DFT results

Q: What does GGA-PBEsol give for 2H-gallium arsenide?
A: The volume per atom is 22.7 Å³/atom.
As measured, GaAs (F-43m) has a volume of 22.59 Å³/atom (diffraction).